Simulation summary

3R-molybdenum disulfide, sheet, 2L
functional: PBE+D3(BJ)
remark: doubtful
valence band maximum below the vacuum level: 5.33 eV
lab value: MoS2 (2H monolayer, P63/mmc): ionisation energy = 6.02 eV (monolayer, UPS)

Al₄Sb₃As [P-43m, No. 215]
functional: GGA-PBEsol
remark: doubtful
one-third of the trace of the high-frequency dielectric tensor: 11.78

Ga4AlP5 [I-4], (100) surface, 8.7 Å film
functional: PBE+D3
valence band maximum below the vacuum level: 4.50 eV

rutile TiO2 [P42/mnm], (100) surface, 6.9 Å film
functional: GGA-PBEsol
valence band maximum below the vacuum level: 7.82 eV
lab value: TiO2 (P42/mnm): ionisation energy = 7.57 eV (single crystal, (001) face, UPS work function plus XPS valence-band edge)

TiMo₂TaS₈ [Pmm2, No. 25], neutral S vacancy (VS) (next to 2 Mo and 1 Ti), 24 atoms/cell
functional: r2SCAN+D3(BJ)
density of states within about 0.4 eV of the Fermi energy: 0.391 states/eV per atom

LiFeP [P4/nmm, No. 129], Mn atom occupying a Fe lattice site (MnFe), substituted fraction x = 1/8
functional: GGA-PBE
remark: doubtful
density of states within about 0.4 eV of the Fermi energy: 0.501 states/eV per atom
degree of spin polarisation around EF: -11.00 %
total spin magnetic moment of the cell: 1.534 μB
highest spin moment of any atom: 1.487 μB

platinum diarsenide [Pa-3, No. 205], S atom occupying an As lattice site (SAs), 12.5% S-doped
functional: optB88-vdW
calculated E_LUMO − E_HOMO: 0.000 eV

MgZn₃O₄ [P3m1, No. 156], (11-20) surface plane, 6.5 Å slab
functional: GGA-PBEsol
valence band maximum below the vacuum level: 5.92 eV

sodium antimonide [Cmcm, No. 63], (11-20) biaxial strain, ε∥ = -1.2%
functional: PBE0
calculated max. energy gap near EF: 1.961 eV
calculated E_LUMO − E_HOMO: 1.961 eV
lab value: Na3Sb (hexagonal, Na3As type, P63/mmc): band gap = 1.1 eV (n-type)

Ge2SSe [Pmc21], sheet, 1 layer
functional: HSE06@PBE
calculated direct band gap: 1.945 eV
lab value: bulk Ge2SSe (alloy, Pnma): smallest direct gap = 1.38 eV (polarised absorption and photoreflectance)

HfTiSi2O8 [P1]
functional: GGA-PBE
remark: doubtful
atomic volume: 19.6 Å³ per atom

B2 SiRu, (110) surface plane, 8.2 Å slab
functional: r2SCAN meta-GGA
work function φ: 4.92 eV

Hg₂SSe [P3m1, No. 156], P atom occupying a Se lattice site (PSe) (site 2 of 3), substituted fraction x = 1/9
functional: GGA-PBE
remark: doubtful
total spin magnetic moment of the cell: 0.433 μB
highest spin moment of any atom: 0.032 μB

zinc telluride [F-43m, No. 216]
functional: PET-OMAD-S+D3(BJ) (machine-learned potential)
atomic volume: 27.0 Å³ per atom
lab value: volume = 28.22 Å³/atom (diffraction)

Zr₃NbW₂N₆ [Cm, No. 8]
functional: LAK
density of states within about 0.4 eV of the Fermi energy: 0.267 states/eV per atom

SnSiO₄ [P2₁/c, No. 14]
functional: PW91
calculated band gap Eg: 1.86 eV